First-principles data

| Compound | Symmetry | expt. | Theory | Remark | Heat of formation [eV/atom] |
|---|---|---|---|---|---|
| YZrCo6 | R3m, rhombohedral | - | PBE | - | -0.2 |
| LiInNCl | R3m, rhombohedral | - | PBE+D3(BJ) | - | -0.7 |
| Re2CuAl | Pmmm, orthorhombic | - | RPBE | doubtful: it includes the strain energy of another functional's geometry | 0.3 |
| MgRhGe3 | I4mm, tetragonal | - | LAK | doubtful: it includes the strain energy of another functional's geometry | -0.1 |
| B2NSb | R3m | - | LDA | doubtful: it includes the strain energy of another functional's geometry | 0.6 |
| CuZn5O6 | P-4m2, tetragonal | - | PBE | - | -1.2 |
| SnBi2Sb2Te7 | P3m1, trigonal | - | rev-vdW-DF2 | - | -0.2 |
| TaNb2WO8 | Cmm2, orthorhombic | - | MS2 | doubtful: it includes the strain energy of another functional's geometry | -2.5 |
| WMo | R-3m, rhombohedral | - | SCAN | doubtful: it includes the strain energy of another functional's geometry | 0.4 |
| Au2ZnSiH8 | P3m1 | - | r²SCAN+D3(BJ) | - | 0.4 |
| CsCl-type LaZn | Pm-3m, cubic | formation enthalpy = -60 kJ/mol (give or take 0.053, at 298 K, by solution calorimetry in tin) | rSCAN | - | -0.3 |
| InBiFe2O6 | R3, rhombohedral | - | PBE | - | -1.3 |
| Sn5Ge7Si4 | P3m1 | - | SCAN | doubtful: it includes the strain energy of another functional's geometry | 0.1 |
| Si6GeSn5 | Cm | - | SCAN | - | 0.3 |
| Ta3SnO6 | P63/mcm, hexagonal | - | PBE | doubtful: it includes the strain energy of another functional's geometry | -2.2 |
| Pt3Au | Pm-3m, cubic | - | MACE-MPA-0 (machine-learned potential) | - | 0.1 |
| PtNi3Si4 | Amm2, orthorhombic | - | PBEsol | - | -0.6 |
| Sn2HfGeP4 | Cm, monoclinic | - | LDA+SOC | doubtful: it includes the strain energy of another functional's geometry | 0.0 |
| Nb4CoP | P4/mcc, tetragonal | - | LDA | doubtful: it includes the strain energy of another functional's geometry | -0.5 |
| TiNbCSi | R3m | - | vdW-DF-cx | doubtful: it includes the strain energy of another functional's geometry | -0.7 |
| TmCo4Ge2 | P42/mnm | - | PBE | - | -0.4 |
| Sr2HfRuO6 | I4/m | - | RPBE | - | -2.5 |
| PtIr | P-3m1, trigonal | - | MACE-MPA-0 (machine-learned potential) | - | 0.1 |
| Gd2TiO2S3 | Pbam | - | PBE+U | - | -2.7 |